Simulation summary

According to HSE06 hybrid DFT, rhombohedral SrGeB2O6 (space group R-3, #148) has a theoretical lowest direct bandgap of 6.84 eV.

At the HSE06 hybrid DFT level, tetragonal HgAg2O2 (space group P43212, #96) shows a theoretical lowest direct bandgap of 1.39 eV.

When RbBe2(BO3)F2 (R32) is measured, the optical gap is 8.18 eV (UV absorption edge). At the HSE06 hybrid DFT level, RbBe2(BO3)F2 (space group R32) shows a theoretical lowest direct bandgap of 7.95 eV.

According to HSE06 hybrid DFT, monoclinic Hg5RbCl11 (space group C2/m, #12) has a theoretical lowest direct bandgap of 4.22 eV.

According to HSE06 hybrid DFT, tetragonal PbSr2Rb2Te (space group P4mm, #99) has a theoretical lowest direct bandgap of 0.37 eV.

Experiment gives AlLaO3 (R-3c) a band gap of 5.6 eV (single crystal, optical measurement). At the HSE06 hybrid DFT level, cubic AlLaO3 shows a theoretical lowest direct bandgap of 5.02 eV.

According to PBE0, triclinic W2AlRbO8 (space group P-1, #2) has a theoretical lowest direct bandgap of 6.50 eV and a D_calc of 5.69 g/cm³.

In experiments on SnCs2I2Cl2 (I4/mmm), the optical gap is 2.62 eV (powder, diffuse reflectance) and the band gap is 2.62 eV. According to HSEsol, Ruddlesden–Popper SnCs2I2Cl2 has a theoretical lowest direct bandgap of 1.90 eV, a theoretical electronic band gap E_g with SOC included of 1.73 eV, a D_calc of 4.07 g/cm³ and an energy relative to competing phases of -6 meV per atom.

According to HSE06 hybrid DFT, orthorhombic AuKO2 (space group Cmcm, #63) has a theoretical lowest direct bandgap of 3.53 eV.

At the HSE06 hybrid DFT level, Rb2PdAu2(CN)4 (space group P-1) shows a theoretical lowest direct bandgap of 3.63 eV, a theoretical electronic band gap E_g with SOC included of 3.56 eV and a D_calc of 3.87 g/cm³.

At the HSE06 hybrid DFT level, Cs2AuSn2 (space group I-4) shows a theoretical lowest direct bandgap of 1.53 eV.

At the HSE06 hybrid DFT level, monoclinic AuAgRb2I6 (space group C2/m, #12) shows a theoretical lowest direct bandgap of 1.35 eV.

According to HSE06 hybrid DFT, orthorhombic AgCsSe (space group Pnma, #62) has a theoretical lowest direct bandgap of 3.03 eV.

At the r2SCAN+U level, Ac2CrMoO6 (space group P21/c) shows a theoretical lowest direct bandgap of 3.10 eV.

According to HSE06 hybrid DFT, CsMnIO6 (space group P312) has a theoretical lowest direct bandgap of 4.16 eV.

According to r2SCAN+U, TbAcFe2O6 (space group Pmc21) (remark: 4f levels left out) has a theoretical lowest direct bandgap of 2.71 eV.

According to HSE06 hybrid DFT, trigonal GaGeAsSe (space group P-3m1, #164) has a theoretical lowest direct bandgap of 1.42 eV.

At the HSE06 hybrid DFT level, triclinic NbCaSe2 (space group P-1, #2) shows a theoretical lowest direct bandgap of 0.62 eV.

According to r2SCAN+U, triclinic MoScMn2O6 (space group P1, #1) has a theoretical lowest direct bandgap of 1.57 eV.

At the HSE06 hybrid DFT level, monoclinic SnY2Rb2Se5 (space group P21/m, #11) shows a theoretical lowest direct bandgap of 1.65 eV.

At the r2SCANh level, hexagonal RhNaGeO4 (space group P-6, #174) shows a theoretical lowest direct bandgap of 3.24 eV and a D_calc of 6.24 g/cm³.

According to HSE06 hybrid DFT, Cs2ZrF6 (space group P-3m1) has a theoretical lowest direct bandgap of 9.27 eV, a D_calc of 4.23 g/cm³ and an energy relative to competing phases of -40 meV per atom.

According to r2SCAN+rVV10, triclinic FeCaSbBr7 (space group P-1, #2) has a theoretical lowest direct bandgap of 0.82 eV.

When HgBaSe2 (Pmc21) is measured, the band gap is 1.56 eV (optical diffuse reflectance spectroscopy). According to HSE06 hybrid DFT, orthorhombic HgBaSe2 (space group Amm2, #38) has a theoretical lowest direct bandgap of 2.07 eV.